Calculated properties

crystal	symmetry	system	lab value	method	remark	result
GaCrB2O6	R-3	+0.75% uniaxial strain along [0001]	-	AK13	-	largest spin moment on one atom 2.958 μB
Tb2Ba3O5Cl2	I4/mmm	+1.2% biaxial strain in the (110) plane	-	HSE06 hybrid DFT	-	largest spin moment on one atom 5.859 μB
K2MnCl4Br2	I4/mmm	+2.4% uniaxial strain along [001]	-	DD-r2SCANH	-	largest spin moment on one atom 3.424 μB
MnCuO2	P-1	+1% biaxial strain in the (001) plane	unstrained MnCuO2 (triclinic low-temperature crednerite (C-1 setting), P-1): ordered moment 3.03 μB (for Mn, 4 K, neutron powder diffraction)	DFT-LDA	-	largest spin moment on one atom 3.780 μB
BiMnO4	I41/amd	spins up-down-up-down	-	HSE06 hybrid DFT	-	largest spin moment on one atom 1.828 μB; energy relative to the parallel start -3.341 meV per Mn atom
NiLaO6Br	P312	spins parallel	-	TASK	-	largest spin moment on one atom 1.689 μB
PuNi5	P6/mmm	-	-	DFT (PBEsol)	-	largest spin moment on one atom 4.459 μB
ZnCuP2O7	C2	-	-	r2SCAN meta-GGA	-	largest spin moment on one atom 0.725 μB
LiLa2RuO6	C2/m	-2.4% biaxial strain in the (001) plane	unstrained LiLa2RuO6 (P21/c): ordered moment 2.2 μB (for Ru, give or take 0.2, by neutron diffraction)	r2SCAN meta-GGA	-	largest spin moment on one atom 2.004 μB; energy relative to the unstrained cell 11.30 meV/atom; mean in-plane stress, positive in tension -6.209 GPa
NpSi2	C2/c	+3% biaxial strain in the (001) plane	-	HSE06 hybrid DFT	doubtful: the result may have an error that comes from the set-up or the analysis	largest spin moment on one atom 3.645 μB
RuScSrBaO6	F-43m	-	-	TASK	not the ground state	largest spin moment on one atom 2.098 μB
OsS2Cl12	C2/m	-	-	rVV10	doubtful: the result may have an error that comes from the set-up or the analysis	largest spin moment on one atom 1.231 μB
CoRu2Si	F-43m	on the lattice of Fe2CoSi	-	DFT (PBEsol)	-	largest spin moment on one atom 1.057 μB
IrBa3O6	C2/m	+2.4% biaxial strain in the (010) plane	-	DFT (PBEsol)	doubtful: two programs disagree under PBEsol	largest spin moment on one atom 1.513 μB; energy relative to the unstrained cell 7.827 meV/atom
SrReF6	R-3	-	-	DFT (PBEsol)	-	largest spin moment on one atom 2.349 μB
Fe2BaSb4O14	C2/c	-	-	r2SCAN meta-GGA	-	largest spin moment on one atom 4.094 μB